spessartine (Mn3Al2Si3O12): calculated and measured properties

Longitudinal speed of sound. Calculations give 8.54 km/s with r2SCAN+U. Experiment gives 8.414 km/s (garnet, 298 K, Hill average from single-crystal constants, resonance).

Debye temperature. Calculations give 737 K with r2SCAN+U. Experiment gives 730.7 K (garnet, single crystal, 298 K, from elastic constants, resonance).

Formation energy. Calculations give -2.482 eV/atom with revTPSS, -2.57 eV/atom with optB86b-vdW, -2.712 eV/atom with HSE06 hybrid DFT, -2.644 eV/atom with DFT-LDA, -2.727 eV/atom with PBE0, -2.823 eV/atom with LAK, -2.903 eV/atom with r2SCAN+U+rVV10, -2.382 eV/atom with DFT (PBE), -2.802 eV/atom with r2SCAN meta-GGA, -2.437 eV/atom with DFT (PBEsol), -2.853 eV/atom with r2SCAN+D4, -2.25 eV/atom with RPBE, -2.85 eV/atom with r2SCAN+rVV10 and -2.555 eV/atom with rev-vdW-DF2. In the lab it is -5695 kJ/mol, or -2.951 eV/atom (formation enthalpy, polycrystal) and -5693.6 kJ/mol, or -2.9505 eV/atom (formation enthalpy, spessartine, 298 K).

C11. Calculations give 286 GPa with vdW-DF3-opt2, 284 GPa with rev-vdW-DF2, 286 GPa with DFT (PBEsol), 256 GPa with BLYP, 304 GPa with PBE0, 268 GPa with DFT (PBE), 279 GPa with AM05, 314 GPa with r2SCAN+D4, 307 GPa with DFT-LDA, 303 GPa with HSE06 hybrid DFT, 307 GPa with r2SCAN meta-GGA, 277 GPa with rVV10, 285 GPa with optB88-vdW and 289 GPa with B3LYP. In the lab it is 309.5 GPa (spessartite, garnet, single crystal, 298 K, 95 mol% spessartite).

Shear modulus. Calculations give 90.8 GPa with MS2, 93.5 GPa with r2SCAN meta-GGA, 95.4 GPa with r2SCAN+D4, 84.6 GPa with optB86b-vdW, 97.1 GPa with r2SCANh, 79.2 GPa with vdW-DF2, 88 GPa with DFT-LDA, 93.1 GPa with HSE06 hybrid DFT, 79.8 GPa with DFT (PBE), 93.3 GPa with PBE0, 95.8 GPa with LAK, 83.3 GPa with DFT (PBEsol), 84.7 GPa with optB88-vdW and 84.8 GPa with vdW-DF3-opt2. Measurements give 96.3 GPa (spessartite, garnet, single crystal, 298 K, 95 mol% spessartite) and 93.35 GPa (garnet, 298 K, Hill average from single-crystal constants, resonance).

Poisson's ratio. Calculations give 0.288 with DFT (PBEsol), 0.274 with B3LYP, 0.292 with DFT-LDA, 0.28 with BLYP, 0.276 with r2SCAN meta-GGA, 0.275 with HSE06 hybrid DFT, 0.283 with vdW-DF3-opt2, 0.285 with AM05, 0.272 with r2SCAN0, 0.284 with optB86b-vdW, 0.283 with DFT (PBE), 0.275 with PBE+U, 0.279 with HSEsol and 0.276 with PBE0. Experiment gives 0.274 (garnet, 298 K, Hill average from single-crystal constants, resonance).